Computed values

compound  symmetry  case  observed  method  remark  result
TaNbNi₂  P4/mmm, #123  -  -  PET-OMAD-S (machine-learned potential)  -  Voigt–Reuss–Hill shear modulus 65.47 GPa; modulus of elasticity (Hill average) 177.0 GPa; elastic stiffness coefficient c11 286.3 GPa; elastic stiffness coefficient c12 144.1 GPa; elastic stiffness coefficient c13 160.0 GPa; elastic stiffness coefficient c33 294.4 GPa
ScInAl₂N₄  R-3m, #166  -  -  v2-sregTM  -  directionally averaged hole effective mass (harmonic mean) 0.694 m₀
MoAl₂  Pmmn, #59  -  -  r2SCAN  -  cell volume per atom 15 Å³ per atom
Nb₃Mo₄  R3m, #160  -  -  MS2  -  density of states within about 0.2 eV of the Fermi energy 0.550 states/eV per atom
Y3PdAg2  P4/mmm  on the lattice of Sc3PdAg2  -  r2SCAN  -  ⟨dNN⟩ 2.910 Å; mean distance between the Y site and its first-shell neighbors 3.069 Å
PbMg2H6  P4/mmm  -  -  AM05+SOC  -  cell volume per atom 13 Å³ per atom
VPd3  R-3m  -  -  MVS  -  computed electronic band gap 0.0 eV
cubic CdS  F-43m, #216  -  volume 24.81 Å³/atom (diffraction)  r²SCAN+D3(BJ)  -  cell volume per atom 25 Å³ per atom
TeO₂  Fdd2, #43  -1% uniaxial strain along [010]  unstrained TeO2 (amorphous): optical gap 3.79 eV (UV optical absorption)  PBEsol  doubtful: it relaxed to a cell whose proportions differ from the given one's by over 8%  computed electronic band gap 3.3 eV
La2MgZnN  P4/mmm  at 3 GPa  -  LDA  without LO-TO splitting  top zone-centre optical mode 610 1/cm
B2 RhGa  Pm-3m  -  -  LDA  without LO-TO splitting  top zone-centre optical mode 198 1/cm
PbZn₃S₃Te  P3m1, #156  -  -  PET-MAD-S 1.6 (machine-learned potential)  -  cell volume per atom 25 Å³ per atom
Nb₃W₅  P4/mmm, #123  -  -  r2SCAN  -  cell volume per atom 17 Å³ per atom
La₂Zr₂O₇  C2/m, #12  -  La2Zr2O7 (pyrochlore, Fd-3m): thermal conductivity 1.6 W/(m K) (approximate)  PET-MAD-S 1.6 (machine-learned potential)  -  κl,avg (300 K) 3.604 W m⁻¹ K⁻¹; mean κ_lat of the monoisotopic crystal at T = 300 K 3.608 W m⁻¹ K⁻¹
YRhC₂  Amm2, #38  -  -  HSE06  -  density of states within about 0.2 eV of the Fermi energy 0.120 states/eV per atom; Voigt–Reuss–Hill shear modulus 78.81 GPa; modulus of elasticity (Hill average) 203.6 GPa; Hill-averaged Poisson ratio 0.292; aggregate compressional wave velocity VP 6.282 km/s; vt (polycrystal) 3.407 km/s
tetragonal LaSeF  -  -  -  LDA  -  formation energy per atom -3.1 eV/atom
WNb2Mo3  P4/mmm  -  -  PET-OMAD-S (machine-learned potential)  -  lowest zone-centre optic mode frequency (negative when imaginary) 85.10 1/cm
half-Heusler ScPdSb  F-43m, #216  -  -  WC  -  computed minimum direct band gap 1.175 eV
Mo₃WO₁₂  Cm, #8  at 6 GPa  -  HSE06  -  computed electronic band gap 2.3 eV
RuCuAl₄  P4/mcc, #124  -  -  PET-MAD-S 1.6 (machine-learned potential)  doubtful  bulk elastic modulus 115 GPa
Ba₄AsSe₂F  P2/m, #10  -  -  HSE06  -  lowest zone-centre optic mode frequency (negative when imaginary) -79.55 1/cm
Rb₂Cs₂OBr₂  I4/mmm, #139  -  -  LC-ωPBE  -  computed minimum direct band gap 6.528 eV
Cu₂CdSnSSe₃  Cm, #8  +3% uniaxial strain along [010], other dimensions held  -  PBEsol  -  lowest zone-centre optic mode frequency (negative when imaginary) 51.34 1/cm
NbSnSSe3  P3m1  -  -  r²SCAN+D3(BJ)  -  density of states within about 0.2 eV of the Fermi energy 0.416 states/eV per atom